Simulation summary

We ran PW91 on orthorhombic LaHfNO2 in I212121 and found that its calculated band gap Eg is 2.4 eV. Measurements on LaHfNO2 (Pnma) find a band gap of 3.35 eV.

When trigonal Sn4C9Si3 in P3m1 (at p = 8 GPa) is calculated with PBE, the calculated band gap Eg is 0.0 eV.

When HfZrO4 in P-4m2 (+0.8% biaxial strain in the (110) plane) is calculated with PBE0@PBE, the calculated band gap Eg is 7.0 eV.

When hexagonal WN2 in P63/mmc is calculated with HSE06@PBE, the calculated band gap Eg is 1.9 eV.

When cubic ZrCu2Al in Fm-3m (lattice parameters set to ZrCu2Cd values) is calculated with MS2, the calculated band gap Eg is 0.0 eV.

When alpha-Ta2C in P-3m1 is calculated with revPBE, the calculated band gap Eg is 0.0 eV. In experiments on it, the band gap is 0 eV (a metal, no gap).

When monoclinic LaCu2InO4 in C2/m (ε_biax = +2% in the (001) plane, all other strains zero) is calculated with PBE, the calculated band gap Eg is 0.9 eV.

We ran LDA on a sheet of Nb3WS4Se4 (+3% uniaxial strain in its plane, at right angles to a shortest lattice vector, other dimensions held) and found that its calculated band gap Eg is 0.0 eV.

When cubic Sn3SiC4 in P-43m ((001) biaxial strain, ε = +1.6%) is calculated with GW (G0W0@PBE), the calculated band gap Eg is 2.0 eV.

We ran HSE06@PBE on monoclinic SnSi2Ge3 in Cc ((001) biaxial strain, ε = -1.5%) and found that its calculated band gap Eg is 0.9 eV.

When MnSe in R-3m is calculated with PBEsol+U, the calculated band gap Eg is 1.4 eV. In the lab, MnSe (NaCl type, Fm-3m) shows a band gap of 2.5 eV.

We ran LDA on K8GaNbO8 in C2/m and found that its calculated band gap Eg is 0.0 eV.